Simulation summary

Experiment gives Bi2OS2 (tetragonal layered, CeOBiS2 type, P4/nmm) a band gap of 0.99 eV (powder, diffuse reflectance). At the DFT-HSE06 level, Bi2OS2 (Ibam) shows a calculated band gap E_g of 2.1 eV.
In the lab, GeTe2 (phase not stated) shows an optical gap of 0.82 eV (film, annealed at 100 °C, partly crystallised, Tauc plot). According to DFT-r2SCAN, GeTe2 (P63mc) has a calculated band gap E_g of 0.0 eV.